PdSe2 (space group Pa-3) | PET-OMAD-S (machine-learned potential) | wavenumber of the lowest-lying optical phonon at the Brillouin zone centre (negative if imaginary): 54.43 cm-1
SnSi5C2Ge4 (space group Cm), +1.6% uniaxial strain along [100] | GFN1-xTB (tight binding) | average DOS within approximately ±0.4 eV of the Fermi level: 0.097 states/eV per atom | E_strained − E_unstrained: 1.335 meV/atom | σ (uniaxial, tension positive): 1.389 GPa
Zr2TiMoN4 (space group I-4m2), +2% biaxial strain in the (001) plane, other dimensions held | DFT (PBEsol) | average DOS within approximately ±0.2 eV of the Fermi level: 0.572 states/eV per atom | E_strained − E_unstrained: 18.32 meV/atom | mean in-plane normal stress in the tension-positive convention: 12.91 GPa
InGaNAs (space group R3m), at 1 GPa | optB88-vdW | average DOS within approximately ±0.2 eV of the Fermi level: 0.239 states/eV per atom
ordered Na0.25Li0.75H2N (space group C2) | r2SCAN meta-GGA | theoretical direct gap Eg,dir: 3.276 eV
Li2Ca2AsSb (space group P4mm) | PET-OMat-S (machine-learned potential) | wavenumber of the lowest-lying optical phonon at the Brillouin zone centre (negative if imaginary): -147.4 cm-1
NiTiGe2 (space group Pmn21) | SCAN | average DOS within approximately ±0.2 eV of the Fermi level: 0.442 states/eV per atom
scandium tantalate (space group Cmmm), +1.6% biaxial strain in the (001) plane | DFT (PBEsol) | longest Sc bond length in the first coordination shell: 2.185 Å | out-of-plane strain normal to (001): -0.877 %
monoclinic HfO2 (space group P21/c), +2% uniaxial strain along [010] | HSE06@PBE | theoretical direct gap Eg,dir: 5.922 eV; vs experimental value: unstrained HfO2 (monoclinic, P21/c): smallest direct gap 5.61 eV (powder, 300 K, diffuse reflectance)
cobalt(II) chloride (space group P-3m1) | DFT (PBEsol) | magnetic moment per atom: 1.00 μ_B/atom
Co3MoGe4 (space group R3) | r2SCAN meta-GGA | average DOS within approximately ±0.2 eV of the Fermi level: 0.547 states/eV per atom | spin polarization near the Fermi level: -36.64 % | maximum local spin moment: 0.997 μ_B
PbZn2P2 (space group P-4m2) | DFT (PBE) | cell volume per atom: 20.1 Å³ per atom
zinc blende tantalum monocarbide | DFT (PBEsol) | c44: 88.14 GPa | ν_VRH: 0.344 | longitudinal wave velocity of the polycrystalline aggregate: 5.480 km/s | transverse acoustic velocity vT in polycrystalline form: 2.675 km/s | Debye temperature derived from elastic moduli: 373.2 K; vs experimental value: TaC (Fm-3m): Poisson's ratio 0.24 (experiment of Brown et al. 1966); TaC (phase not stated): Debye temperature 489 K (powder, 7 to 273 K, bulk particles about 300 nm in size, X-ray diffraction)
PbHgMn2 (space group P4/mmm) | r2SCAN meta-GGA (remark: not the ground state) | magnetic moment per atom: 2.15 μ_B/atom
ReMo2TiS8 (space group P-6m2) | r2SCAN meta-GGA | average DOS within approximately ±0.4 eV of the Fermi level: 0.277 states/eV per atom
PbGeSi2O8 (space group C2/m) | DFT (PBEsol) | cell volume per atom: 9.6 Å³ per atom
NbTaMgO6 (space group P-421m), +3% biaxial strain in the (100) plane, other dimensions held | r2SCAN meta-GGA (remark: doubtful) | average electron effective mass: 1.81 m0
Zr3SrBa2O9 (space group Cmmm) | DFT (PBEsol) | cell volume per atom: 14.5 Å³ per atom
CoNi2Cu (space group P4mm), -2% biaxial strain in the (001) plane | MACE-MPA-0 (machine-learned potential) | E_strained − E_unstrained: 7.311 meV/atom | mean in-plane normal stress in the tension-positive convention: -5.506 GPa
GaBN2 (space group Pmm2), on the lattice of AlBN2 | rev-vdW-DF2 (remark: doubtful) | hole effective mass mh* harmonically averaged over directions: 0.738 m0
Sc2Ge2Te5 (space group P-3m1) | rev-vdW-DF2 (remark: doubtful) | hole effective mass mh* harmonically averaged over directions: 0.641 m0
orthorhombic silver sulphate | PBE+D3(BJ) | average electron effective mass: 0.46 m0
Hf2RuNi (space group P4/mmm), +1% biaxial strain in the (001) plane | DFT (PBEsol) (remark: doubtful) | E_strained − E_unstrained: 2.956 meV/atom
AlGa2As2Sb (space group P3m1) | PET-MAD-S 1.6 (machine-learned potential) | c44: 33.42 GPa | ν_VRH: 0.247 | Vickers hardness (empirical model): 5.555 GPa | longitudinal wave velocity of the polycrystalline aggregate: 4.734 km/s | transverse acoustic velocity vT in polycrystalline form: 2.744 km/s | Debye temperature derived from elastic moduli: 310.9 K
ZrCrN2 (space group P4/mmm) | DFT (PBE) | c12: 132.9 GPa | c13: 100.3 GPa | c33: 498.4 GPa | c44: 116.5 GPa | maximum local spin moment: 2.775 μ_B | ν_VRH: 0.233
tetradymite-type Sb2SeTe2 (space group R-3m) | r²SCAN+D3(BJ) | cell volume per atom: 30.8 Å³ per atom; vs experimental value: volume 30.32 Å³/atom (302 K, diffraction)
VTiN2 (space group Pmm2), +2% biaxial strain in the (010) plane | DFT-LDA | theoretical band gap Eg: 0.00 eV
IrRu3 (space group Pmm2), -0.75% biaxial strain in the (010) plane | r2SCAN meta-GGA | lattice parameter a: 2.695 Å | cell parameter along the b axis: 4.310 Å | c lattice constant: 4.674 Å | density ρ: 15.16 g/cm^3 | nearest-neighbor distance averaged over all atoms: 2.656 Å | shortest Ir–neighbor distance in the first coordination shell: 2.661 Å
LaNi2P2 (space group I4/mmm), +1% uniaxial strain along [110] | DFT (PBE) | theoretical band gap Eg: 0.00 eV; vs experimental value: unstrained LaNi2P2 (I4/mmm): band gap 0 eV (a metal, no gap)
hcp magnesium metal | rSCAN | cell volume per atom: 22.5 Å³ per atom; vs experimental value: volume 23.79 Å³/atom (diffraction)
Ti2W2Cu (space group Cm), +1% uniaxial strain along [010] | DFT (PBEsol) | longest Ti bond length in the first coordination shell: 3.267 Å | average transverse strain: -0.424 %
Pb2OFCl (space group Cmme), +1.6% biaxial strain in the (001) plane | DFT (PBE) | longest O bond length in the first coordination shell: 2.348 Å | out-of-plane strain normal to (001): -0.740 %